First-principles data

Crystal	Space group	System	lab value	Functional	Result
SrCu3O4	Pm-3n	-	-	r2SCAN+U	volume per atom 11.4 Å^3/atom
dihafnium selenide	Pnnm	-	-	r2SCAN+rVV10	computed electronic band gap 0.00 eV
AlGeTe	R-3m	-	-	r2SCAN+rVV10	magnetic moment 0.00 μ_B/atom
zinc-blende aluminium arsenide	F-43m	-	-	DFT (PBEsol)	magnetic moment 0.00 μ_B/atom
lutetium tungstate	Pbcn	-	-	HSE06 hybrid DFT	computed electronic band gap 6.23 eV
Ti2SnN	P6_3/mmc	-	-	r2SCAN meta-GGA	magnetic moment 0.00 μ_B/atom
stillwellite-type LBGO	P3_1	-	-	r2SCAN meta-GGA	static εr 11.5
In6Se7	P2_1/m	temperature: 300	-	Boltzmann equation in PET-MAD, on a structure that the potential relaxed and DFT didn't	orientationally averaged κph at T = 300 K from the BTE with MLIP force constants 0.59 W/m·K; lattice thermal conductivity along the most conductive direction at 300 K from the Boltzmann transport equation with a machine-learned potential 0.89 W/m·K; lattice contribution to the thermal conductivity at 300 K, minimized over direction (Boltzmann equation, ML interatomic potential) 0.40 W/m·K; ratio of κL along the most conductive direction to that along the least conductive at 300 K (Boltzmann transport, ML interatomic potential) 2.25; MLIP-BTE average κ_lat at 300 K with no isotope scattering 0.59 W/m·K; average phonon broadening relative to mode frequency at 300 K from the BTE with a machine-learning force field 6.20 %
TbFe6Ge6	Immm	-	-	r2SCAN+DMFT at 600 K with a fixed double counting, paramagnetic, with an assumed rate for phonons	electrical resistivity at 600 K from dynamical mean-field theory 114 μΩ cm
Au5CdAl2	Immm	-	-	r2SCAN meta-GGA	volume per atom 18.5 Å^3/atom
TaCoB2	Pnma	-	-	DFT (PBEsol)	calculated density 11.65 g/cm^3; energy above the lowest-energy combination of other phases 13 meV per atom; total DOS at the Fermi energy 0.38 per eV per atom
Fe5(PO4)4	P-1	-	-	HSE06 hybrid DFT	computed electronic band gap 0.90 eV
Cd5OS4	I-4m2	-	-	HSE06 hybrid DFT	magnetic moment 0.00 μ_B/atom
CaFe2O4	Pnma	-	-	r2SCAN+U with the gap of HSE06, with independent particles	extinction coefficient k of the film at 365 nm 0.16; optical constant n of the film at a wavelength of 365 nm 2.69
tribarium silicate	I4/mcm	-	volume 16.62 Å³/atom (diffraction)	r2SCAN+rVV10	volume per atom 16.4 Å^3/atom
Mg2GaSbO6	R3	-	-	r2SCAN's bands fitted to HSE06's (with spin-orbit coupling)	energy gap Eg of the band structure used, at the HSE06+SOC level 4.45 eV